r2SCAN gives Pd3Si4 in R-3m (-1.2% biaxial strain in the (0001) plane) a D(E) averaged from about 0.2 eV below to about 0.2 eV above EF of 0.325 states/eV per atom, a strain energy per atom of 3.119 meV/atom and a mean biaxial stress (tension positive) of -2.567 GPa.
PBEsol0 gives Al2MoO6 in P-31m a calculated band gap of 3.70 eV.
rVV10 gives C16H8F6O6S2 in P-1 (at 1 GPa) (remark: doubtful) an orientationally averaged effective hole mass (harmonic average) of 2.494 m₀.
PBEsol predicts that Cd2MgTe7Zn4 in R3m (-0.75% biaxial strain in the (0001) plane) has a calculated band gap of 0.83 eV.
PET-OMat-S (machine-learned potential) gives InLaSeTe in R3m a K0 of 25 GPa.
PET-OMAD-S (machine-learned potential) predicts that CuPdSn4 in P4/mmm has a cell volume per atom of 22.0 Å3/atom.
BEEF-vdW gives Cu4Pd2Ti in C2/m (on the lattice of TiPd2Au4) a calculated band gap of 0.00 eV.
PET-OMAD-S (machine-learned potential) gives AuGa4Pt3 in P4/mmm (remark: doubtful: it relaxed to a cell whose proportions differ from the given one's by over 8%) a cell volume per atom of 15.2 Å3/atom.
vdW-DF2 gives TaHfW2 in Fm-3m (on the lattice of TaNbW2) a K0 of 224 GPa.
M06-HF predicts that Cu2ZnSnS4 in Pmn21 has a calculated direct gap Eg,dir of 7.252 eV.
PBEsol gives CoPd2Pt in Pmmm a D(E) averaged from about 0.2 eV below to about 0.2 eV above EF of 1.167 states/eV per atom, a mean Fermi speed of 3.003 10⁵ m/s, a spin polarisation in the vicinity of the Fermi level of -48.30 %, a Voigt–Reuss–Hill shear modulus of 87.49 GPa, an E_VRH of 232.6 GPa and a maximum site-projected spin moment of 2.073 Bohr magnetons.
r2SCAN+rVV10+SOC predicts that Bi2GeS2Te2 in Imm2 has a cell volume per atom of 29.9 Å3/atom.
r2SCAN predicts that Y2NiCu in P21/m has a cell volume per atom of 20.7 Å3/atom.
HSE06 predicts that GaSe2 in P1 (+0.8% uniaxial strain along [100]) has a calculated direct gap Eg,dir of 1.547 eV and an orientationally averaged effective hole mass (harmonic average) of 0.846 m₀.
PBEsol predicts that Cd5Se7Zn2 in R3m has an enthalpy of formation of -0.57 eV per atom.
optPBE-vdW predicts that CuFeO3SeSr2 in P4/nmm (on the lattice of Ca2CuFeO3Se) has a D(E) averaged from about 0.4 eV below to about 0.4 eV above EF of 0.374 states/eV per atom, a spin polarisation in the vicinity of the Fermi level of -62.61 % and a maximum site-projected spin moment of 3.287 Bohr magnetons. When unstrained CuFeO3SeSr2 (P4/nmm) is measured, the ordered moment is 4.07 μB (for Fe, 1.5 K, neutron powder diffraction).
LDA predicts that MnRhNiGa in Pmmm has an enthalpy of formation of -0.27 eV per atom.
SCAN predicts that rhenium triboride in R-3m (+3% biaxial strain in the (0001) plane, other dimensions held) has a calculated band gap of 0.00 eV.
r2SCAN+D3(BJ) predicts that SO3 in P-421c has a calculated direct gap Eg,dir of 6.221 eV.
HSE06 predicts that Cr2Ta5V in I4/mmm (+4.5% biaxial strain in the (110) plane) has a D(E) averaged from about 0.2 eV below to about 0.2 eV above EF of 0.841 states/eV per atom, a strain energy per atom of 62.57 meV/atom and a mean biaxial stress (tension positive) of 14.12 GPa.
PBEsol+U+D3(BJ) gives a 2D slab of NpO5S a maximum site-projected spin moment of 0.776 Bohr magnetons.
r2SCAN predicts that Al4Cu2Rh in Cmmm (-2% biaxial strain in the (001) plane) has a D(E) averaged from about 0.2 eV below to about 0.2 eV above EF of 0.233 states/eV per atom and a mean biaxial stress (tension positive) of -6.170 GPa.
r2SCAN predicts that PdSn3 in Cmce (+0.5% biaxial strain in the (001) plane) has a lattice parameter along the a axis of 17.41 angstrom, a cell length b of 6.542 angstrom, a lattice parameter c of 6.509 angstrom, a ρ_calc of 8.288 g/cm3, a nearest-neighbor distance averaged over all atoms of 2.818 angstrom and a minimum first-shell distance around Pd of 2.805 angstrom. When PdSn3 (Cmce) is measured, a = 17.147, b = 6.458, c = 6.488 Å (diffraction, on the paper's own axes).
PBEsol gives Co4NbTa in P63mc (no spin) (remark: doubtful) a D(E) averaged from about 0.4 eV below to about 0.4 eV above EF of 1.463 states/eV per atom.